Calculated properties

Formula  Symmetry  Case  Theory  Mean atomic volume [Å^3/atom]  lab value
Cu2In  Fd-3m, #227  -  r²SCAN  14.6  -
ZrSn2Se4Te2  P3m1, #156  +0.75% biaxial strain in the (0001) plane  HSE06+D3(BJ)  26.1  -
ZrTe  P4/nmm  -  AM05+SOC  23.9  ZrTe (P-6m2): volume = 23.63 Å³/atom (diffraction)
TaSb4  C2/c, #15  -  PET-OMat-S (machine-learned potential)  28.9  -
La3SnC  I4mm  -  GGA-PBEsol  27.5  -
HfRu2Ge  Fm-3m, #225  -  r²SCAN+SOC  15.0  -
BaZnSi3  I-4m2, #119  -  HSE  20.5  -
ordered Ge0.5Si0.5C  R3m, #160  at 5 GPa  LDA  11.1  -